Computed values

We ran GFN1-xTB (tight binding) on ordered Ta0.25Nb0.75SSe (P3m1, no. 156) (+1.2% equibiaxial strain in (0001)) (remark: doubtful: the average over energy may be far from the value at the Fermi level itself, and can even change the other way) and found that its density of states within about 0.4 eV of the Fermi level is 0.960 states/eV per atom.
When BaSr2Ti3O9 (P-3m1, no. 164) (-0.5% equibiaxial strain in (0001)) is calculated with r²SCAN, the strain normal to the (0001) plane is 0.298 %.
We ran MACE-MPA-0 (machine-learned potential) on YNi5 (P6/mmm) (+1% biaxial strain in the (0001) plane) and found that its volume is 13.9 Å³/atom. When unstrained YNi5 (P6/mmm) is measured, the volume is 13.58 Å³/atom (diffraction).
We ran PET-MAD-S 1.6 (machine-learned potential) on ordered TiTa0.5Nb0.5N2 (P2/m, no. 10) (remark: without LO-TO splitting) and found that its highest zone-center phonon frequency is 565 cm-1.
We ran LDA on ordered Cd0.2Zn0.8S (R3m, no. 160) (under uniaxial strain of +2% in the [0001] direction) and found that its calculated smallest direct gap is 1.483 eV. Experimentally, Cd0.2Zn0.8S (alloy, F-43m) has a band gap of 3.25 eV (film, 190 nm, optical absorption).
We ran r²SCAN on MgAl2ZrO6 (P4/mmm, no. 123) (remark: doubtful) and found that its mean electron effective mass is 0.71 m_e.
When Sr3Si2As4 (C2/c, no. 15) is calculated with PBEsol+D3, the hole mass (harmonic mean over directions) is 0.360 m_e.
We ran rev-vdW-DF2 on Mo3NbS5Se3 (P3m1, no. 156) and found that its volume is 19.1 Å³/atom.
We ran GGA-PBEsol on ZrPt3Si3Ge (Pm, no. 6) and found that its lattice constant a is 5.656 Å, its lattice constant b is 3.826 Å, its lattice constant c is 5.938 Å, its density is 10.96 g/cm³, its mean distance to the nearest neighbour is 2.481 Å and its β of the conventional cell is 100.9 °.
When CuCoPtNi (Pmmm) is calculated with EAM (force field) (remark: without LO-TO splitting), the highest zone-center phonon frequency is 282 cm-1.
We ran WC on YVO3 (Imma, no. 74) and found that its density of states within about 0.2 eV of the Fermi level is 0.529 states/eV per atom, its spin polarisation near the Fermi level is 98.96 % and its largest spin moment on one atom is 1.411 μB. As measured, YVO3 (Pnma) has an ordered moment of 1.72 μB (for V, at 10 K, by neutron diffraction, on a single crystal).
When ordered Ge0.875Sn0.125 (P3m1, no. 156) is calculated with GGA-PBEsol, the formation energy is 0.04 eV/atom.
When Cu2InGaO4 (P-3m1) is calculated with LDA, the elastic constant C33 is 437.5 GPa, the elastic constant C44 is 22.99 GPa, the Poisson's ratio (Hill average) is 0.368, the longitudinal speed of sound in a polycrystal is 5.786 km/s, the transverse speed of sound in a polycrystal is 2.641 km/s and the elastic Debye temperature is 386.4 K.
We ran PET-OMAD-S (machine-learned potential) on YScInN3 (I4mm, no. 107) (+1% equibiaxial strain in (100)) and found that its energy relative to the unstrained cell is 2.605 meV/atom and its mean in-plane stress, positive in tension is 3.351 GPa.
We ran MACE-MPA-0 (machine-learned potential) on TiVO4 (P-421m, no. 113) and found that its bulk modulus is 193 GPa.
When Cd6Se5Te (Cm, no. 8) is calculated with GGA-PBEsol, the formation energy is -0.52 eV/atom.
We ran revPBE on CuO (P42/mmc, no. 131) (+1.5% equibiaxial strain in (001)) and found that its density of states within about 0.2 eV of the Fermi level is 0.562 states/eV per atom, its mean Fermi velocity is 2.947 10⁵ m/s, its energy relative to the unstrained cell is 2.603 meV/atom and its mean in-plane stress, positive in tension is 2.623 GPa.
When V5B2Si (I4/mcm, no. 140) is calculated with GGA-PBE, the volume is 11.2 Å³/atom. In the lab, V5B2Si (I4/mcm) shows a volume of 11.38 Å³/atom (diffraction).
When TaMoO4 (P-421m, no. 113) is calculated with PET-OMat-S (machine-learned potential) (remark: doubtful: it relaxed to a cell whose proportions differ from the given one's by over 8%), the volume is 12.4 Å³/atom.
We ran GGA-PBEsol on Hf2TiNbN4 (R3m) (+2% biaxial strain in the (0001) plane, other dimensions held) and found that its density of states within about 0.2 eV of the Fermi level is 0.407 states/eV per atom and its mean in-plane stress, positive in tension is 12.11 GPa.
We ran LDA on CdAg (P-6m2, no. 187) and found that its density of states within about 0.2 eV of the Fermi level is 0.295 states/eV per atom and its mean Fermi velocity is 12.60 10⁵ m/s.
We ran GGA-PBEsol on TiMoN2 (C2/m, no. 12) (-0.8% equibiaxial strain in (100)) and found that its volume is 9.5 Å³/atom.
When ordered WSe0.5Te1.5 (P3m1, no. 156) is calculated with GGA-PBE, the calculated band gap is 0.74 eV.
We ran GFN1-xTB (tight binding) on ordered InP0.4As0.4Sb0.2 (Imm2, no. 44) and found that its volume is 28.5 Å³/atom.
When Ta2O5 (Pmmn) (+1.5% uniaxial strain along [001]) is calculated with GGA-PBE, the hole mass (harmonic mean over directions) is 2.295 m_e.
When Ti3CrMo2N6 (P-6, no. 174) (+1.5% equibiaxial strain in (0001)) is calculated with AM05, the volume is 10.2 Å³/atom.
We ran GGA-PBE on Hf4ZrCoBi9 (P4/n, no. 85) and found that its lattice constant a is 9.286 Å and its lattice constant c is 8.892 Å.
We ran WC on CsAuCuBr3 (Ama2, no. 40) and found that its volume is 28.6 Å³/atom.
When TiO2 (P42/nmc) (at 8 GPa) is calculated with GGA-PBEsol, the lattice constant a is 3.340 Å, the lattice constant c is 4.978 Å, the density is 4.777 g/cm³, the mean distance to the nearest neighbour is 1.889 Å and the mean distance from the Ti site to its 8 nearest neighbours is 2.103 Å. When TiO2 (phase not stated) at ambient pressure is measured, the density is 4.25 g/cm³ (theoretical density).
When K2PtI6 (Fm-3m, no. 225) is calculated with GGA-PBE, the volume is 41.2 Å³/atom. As measured, K2PtI6 (P4/mnc) has a volume of 37.90 Å³/atom (diffraction).
We ran GGA-PBEsol on CaFeSi2O6 (C2/c) (+1% biaxial strain in the (100) plane) and found that its lattice constant a is 9.887 Å, its lattice constant b is 8.923 Å, its lattice constant c is 5.231 Å, its density is 3.687 g/cm³, its mean distance to the nearest neighbour is 1.740 Å and its shortest distance from O to its first shell of neighbours is 1.601 Å. In experiments on CaFeSi2O6 (C2/c), a = 9.843, b = 9.007, c = 5.24 Å (1.4 K, powder neutron diffraction, on the paper's own axes). In experiments on unstrained CaFeSi2O6 (hedenbergite (monoclinic pyroxene), C2/c), the density is 3.55 g/cm³.
We ran r²SCAN on NiRu (R-3m) (remark: doubtful: it includes the strain energy of another functional's geometry) and found that its formation energy is 0.20 eV/atom.